Within HSE06, Sc₂B₃N₅ (I4̄m2) (at 2 GPa) is found to have an atomic volume of 8.6 Å^3/atom.

Al₂PSb (P3m1) ((0001) plane strained biaxially by +2%) was studied in r²SCAN, where its atomic volume equals 25.5 Å^3/atom.

WMoRu5Ag (Amm2) was studied in r2SCAN+SOC, where its atomic volume equals 14.3 Å^3/atom.

Within PET-OMAD-S (machine-learned potential), Y₂O₃ (R3̄c) is found to have an atomic volume of 14.3 Å^3/atom. As measured, Y2O3 (Ia-3) has a volume of 14.90 Å³/atom (295 K, diffraction).

Within PBEsol, Sn₅Si₃C₂ (R3m) is found to have an atomic volume of 19.9 Å^3/atom.

Au₂Ga₂S₃Se (R3m) was studied in r2SCAN+D3(BJ), where its atomic volume equals 23.7 Å^3/atom.

Within PBEsol, RbAuS (Cmcm) is found to have an atomic volume of 29.3 Å^3/atom. When it is measured, the volume is 29.63 Å³/atom (diffraction).

Within r²SCAN, Sr2Ag8ZnHg (P-6m2) is found to have an atomic volume of 21.7 Å^3/atom.

Within EAM (force field), Pt₃Cu (Cmmm) is found to have an atomic volume of 13.9 Å^3/atom.

alpha-BiFeO₃ ((0001) plane strained biaxially by -2%) was studied in MACE-MPA-0 (machine-learned potential), where its atomic volume equals 12.8 Å^3/atom. In experiments on unstrained BiFeO3 (R3c), the volume is 12.47 Å³/atom (295 K, diffraction).

ReIr₅ (Cmmm) was studied in LDA, where its atomic volume equals 13.9 Å^3/atom.

Cs₃SO₄F (P4̄3m) was studied in PBEsol, where its atomic volume equals 22.7 Å^3/atom.

AgCuGa₂Te₂S₂ (C2) was studied in N12, where its atomic volume equals 23.6 Å^3/atom.

BaSrAu₄O₄ (I4̄m2) was studied in r²SCAN, where its atomic volume equals 18.4 Å^3/atom.

Sr₂Cd₃O₅ (Cmmm) was studied in r²SCAN, where its atomic volume equals 15.9 Å^3/atom.

Mo₂Ta₂C₃ (C2/m) was studied in PET-OMat-S (machine-learned potential), where its atomic volume equals 12.0 Å^3/atom.